Computed values

When iron sesquioxide in C2/m is calculated with r2SCAN+U, the ΔHf is -1.64 eV atom⁻¹. Experimentally, Fe2O3 (trigonal, R-3c) has a formation enthalpy of -824 kJ/mol, or -1.71 eV/atom.
When Mn5F12 in R-3 is calculated with r2SCAN+U, the ΔHf is -2.84 eV atom⁻¹.
We ran r2SCAN on TcUK2O6 in Fm-3m and found that its ΔHf is -2.52 eV atom⁻¹.
We ran r2SCAN+U+rVV10 on PdMnRb2Br6 in P4/mbm and found that its ΔHf is -1.31 eV atom⁻¹.
When YHfF7 in Ama2 is calculated with r2SCAN, the ΔHf is -4.24 eV atom⁻¹.
We ran r2SCAN+D4 on BIBO (BIBO) and found that its ΔHf is -2.32 eV atom⁻¹.
We ran r2SCAN on Li2TlC3N3 in Cm and found that its ΔHf is -0.05 eV atom⁻¹.
When Ti2MgBa3O8 in P-3m1 is calculated with r2SCANh, the ΔHf is -3.28 eV atom⁻¹.
We ran r2SCAN on Ga3Hf5 in P63/mcm and found that its ΔHf is -0.51 eV atom⁻¹. In the lab, Ga3Hf5 (P63/mcm) shows a formation enthalpy of -360 kJ/mol, or -0.47 eV per atom (give or take 0.022, by direct synthesis calorimetry).
When TiRu2Os3Al4 in R-3m is calculated with r2SCAN, the ΔHf is -0.63 eV atom⁻¹.
We ran r2SCAN on InKS2 in R-3m and found that its ΔHf is -1.13 eV atom⁻¹.
We ran r2SCAN on Ag3Sb in I-43m and found that its ΔHf is 0.09 eV atom⁻¹. Experiment gives Ag3Sb (phase not stated) a formation enthalpy of -23 kJ/mol, or -0.0596 eV/atom (298 K).
We ran r2SCAN+U on CrFeF7 in Imma and found that its ΔHf is -2.59 eV atom⁻¹.
We ran r2SCAN on ThFeN2 in P4/mmm and found that its ΔHf is -1.16 eV atom⁻¹.
We ran r2SCAN on ScLi3Cl6 in C2/m and found that its ΔHf is -2.22 eV atom⁻¹.
We ran r2SCAN on RuMnRe3 in C2/m and found that its ΔHf is -0.01 eV atom⁻¹.
We ran r2SCAN on Ge2SeS3 in C2 and found that its ΔHf is -0.37 eV atom⁻¹.
We ran r2SCAN+rVV10 on InTeF7 in P21 and found that its ΔHf is -2.50 eV atom⁻¹.
We ran r2SCAN on Gd15YO20Se4 in Pm and found that its ΔHf is -3.51 eV atom⁻¹.
We ran r2SCAN+rVV10 on K3BF6 in Fm-3m and found that its ΔHf is -2.86 eV atom⁻¹.
When Co2CuNaO4 in P63/mmc is calculated with r2SCAN, the ΔHf is -1.35 eV atom⁻¹.
We ran r2SCAN on CdGd2Ge2 in P4/mbm and found that its ΔHf is -0.78 eV atom⁻¹.
We ran r2SCAN+U+rVV10 on manganese metagermanate in C2/c and found that its ΔHf is -1.99 eV atom⁻¹.
We ran r2SCAN on ZnNiHf2 in Fm-3m and found that its ΔHf is -0.25 eV atom⁻¹.